DFT results

| crystal | symmetry | system | method | average volume per atom [A^3/atom] | experimental value |
|---|---|---|---|---|---|
| Ta$_{6}$C$_{2}$N | P$\bar{3}$1m | - | r2SCAN+rVV10 | 14 | - |
| GaHf$_{2}$N | P6$_{3}$/mmc | - | r²SCAN | 15 | - |
| GaNbScC | P$\bar{6}$m2 | - | r²SCAN | 15 | - |
| Bi$_{2}$Ag$_{4}$Ca$_{4}$O$_{9}$ | P$\bar{3}$ | without spin polarization | r²SCAN | 16 | - |
| TiBeN$_{2}$ | Pna2$_{1}$ | - | r2SCAN+rVV10 | 10 | - |
| Hf$_{2}$Pa$_{3}$ThSi$_{2}$N$_{4}$ | I$\bar{4}$m2 | - | r²SCAN | 16 | - |
| Be$_{3}$Ni$_{2}$Co | P4/mmm | - | r²SCAN | 9 | - |
| MgB12C2 | Imma | - | rev-vdW-DF2 | 7 | - |
| MgNb2O4 | Pbcm | - | GGA-PBEsol | 11 | - |
| PtNdSi | I4$_{1}$md | - | r²SCAN | 21 | - |
| Sc6CN2 | P-31m | - | GGA-PBEsol | 16 | - |
| CsCl-type PdMg | Pm$\bar{3}$m | - | r²SCAN | 16 | volume 15.19 Å³/atom (diffraction) |
| Ni$_{9}$Ge$_{2}$Si | P$\bar{3}$m1 | - | r²SCAN | 11 | - |
| δ-MoN | P63mc | - | HSE | 10 | volume 10.01 Å³/atom (diffraction) |
| Os$_{3}$TiZrSc | P4mm | - | r²SCAN | 16 | - |
| Nb$_{2}$YK$_{2}$CsO$_{8}$ | P$\bar{3}$m1 | - | r²SCAN | 18 | - |